{"formula": "MnMgRb2F6", "sg": "Fm-3m", "case": "In_Mg defect, 1 of 4 replaced", "xc": "r²SCAN+rVV10", "maximum site-projected spin moment [μB]": 4.452}
{"formula": "NaFrH2", "sg": "P4/nmm", "case": "neutral H_i defect, 32 atoms per supercell", "xc": "BEEF-vdW", "remark": "doubtful: differences from other cells or methods may come from unequal k-meshes, smearings or other settings", "maximum site-projected spin moment [μB]": 0.265}
{"formula": "VNbO5", "sg": "Pnma", "case": "Zr_V defect, 1 of 4 replaced", "xc": "r²SCAN", "maximum site-projected spin moment [μB]": 0.209}
{"formula": "Co2TlSe2", "sg": "I4/mmm", "case": "(101) surface, 7.3 Å film", "xc": "HSE06", "remark": "doubtful: the run may have ended in a false, metastable or unconverged electronic or spin state", "maximum site-projected spin moment [μB]": 0.092}
{"formula": "AlCoMn2", "sg": "F-43m", "xc": "SOGGA11", "remark": "doubtful", "maximum site-projected spin moment [μB]": 2.494}
{"formula": "Mg2PbMnO6", "sg": "R3", "xc": "LDA+U", "maximum site-projected spin moment [μB]": 3.013}
{"formula": "NiCuSrF6", "sg": "C2", "xc": "r²SCAN+rVV10", "maximum site-projected spin moment [μB]": 1.755}
{"formula": "(001)-oriented iron dititanate surface", "sg": "Cmcm", "case": "slab thickness = 15.0 Å", "xc": "r²SCAN", "maximum site-projected spin moment [μB]": 3.557}
{"formula": "potassium hexafluoroosmate(V)", "sg": "R-3", "xc": "optPBE-vdW", "maximum site-projected spin moment [μB]": 2.193}
{"formula": "(010)-oriented nickel tungstate surface", "sg": "P2/c", "case": "slab thickness = 5.6 Å", "xc": "r²SCAN+rVV10", "remark": "not the ground state", "maximum site-projected spin moment [μB]": 1.677}
{"formula": "double perovskite barium zinc tungstate", "case": "Ta_W defect, 1 of 4 replaced", "xc": "r²SCAN", "maximum site-projected spin moment [μB]": 0.083}
{"formula": "GaCoCuO4", "sg": "Imma", "xc": "r²SCAN", "remark": "not the ground state", "maximum site-projected spin moment [μB]": 2.745}
{"formula": "monoclinic aluminum niobate", "case": "Hf_Al defect, 25% Hf substitution", "xc": "r²SCAN+rVV10", "remark": "doubtful: the result may have an error that comes from the set-up or the analysis", "maximum site-projected spin moment [μB]": 0.348}
{"formula": "(11-20)-oriented GaCr2N surface", "sg": "R3m", "case": "slab thickness = 8.5 Å", "xc": "GAM", "remark": "doubtful: differences from other cells or methods may come from unequal k-meshes, smearings or other settings", "maximum site-projected spin moment [μB]": 2.773}
{"formula": "LiNbO3-type zinc metatitanate", "case": "Mo_Zn defect, 1 of 8 replaced", "xc": "mBEEF", "remark": "doubtful: differences from other cells or methods may come from unequal k-meshes, smearings or other settings", "maximum site-projected spin moment [μB]": 1.893}
{"formula": "(11-20)-oriented VMnInF6 surface", "sg": "P312", "case": "slab thickness = 11.0 Å", "xc": "HSE06", "maximum site-projected spin moment [μB]": 4.445}
{"formula": "silver ferrite", "case": "thin (001)-oriented layer, ~10 Å thick, indexed on the ordered crystal's axes", "xc": "HSE06", "remark": "doubtful: the run may have ended in a false, metastable or unconverged electronic or spin state", "maximum site-projected spin moment [μB]": 2.562}
{"formula": "cadmium ferrite", "sg": "I41/amd", "xc": "PBEsol", "maximum site-projected spin moment [μB]": 3.581}
{"formula": "ordered SrS0.8Se0.2", "sg": "C2/m", "case": "P_S defect (site 2 of 2), 1 of 12 replaced", "xc": "HSE06", "remark": "doubtful: two programs disagree under PBEsol", "maximum site-projected spin moment [μB]": 0.662}
{"formula": "CrInS3", "sg": "Cmc21", "case": "isolated sheet, 1-layer slab", "xc": "LDA+U", "maximum site-projected spin moment [μB]": 3.163}
{"formula": "SnCr2Ag2S6", "sg": "C2/m", "xc": "HSE06", "maximum site-projected spin moment [μB]": 3.036}
{"formula": "monoclinic CoPb2TeO6", "sg": "C2/m", "xc": "r²SCAN", "maximum site-projected spin moment [μB]": 2.635, "expt.": "CoPb2TeO6 (P21/c): ordered moment = 2.43 μB (for Co, at 5 K, by neutron diffraction, on a powder)"}
{"formula": "(001)-oriented gadolinium niobate surface", "sg": "I41/a", "case": "slab thickness = 11.0 Å", "xc": "HSEsol", "maximum site-projected spin moment [μB]": 6.937}
{"formula": "PdPtF5", "sg": "C2/c", "case": "Ir_Pt defect, 1 of 4 replaced", "xc": "HSE12s", "maximum site-projected spin moment [μB]": 1.370}